Compound & Symmetry & System & Functional & Result & expt. \\
\hline
Zr3SiO8 & R-3m, No. 166 & - & GGA-PBE & volume per atom 11 A^3/atom & - \\
La2Si2O7 & Cmc21, No. 36 & - & SevenNet-l3i5 (machine-learned potential) & volume per atom 12 A^3/atom & La2Si2O7 (P-1): volume 13.17 Å³/atom (diffraction) \\
VTaN2 & P-6, No. 174 & uniaxially strained by -0.75% along [0001] & GGA-PBE & lattice constant a 5.099 Å; c-axis lattice parameter 5.553 Å; mass per unit volume 10.35 g/cm³; avg. NN distance rNN 2.047 Å; shortest bond length from N to its first coordination sphere 2.025 Å; maximum distance from N to its first-shell neighbors 2.122 Å & - \\
Ga8Se5S3 & Cm & - & PBE+D3(BJ) & effective mass of electrons 0.15 m₀ & - \\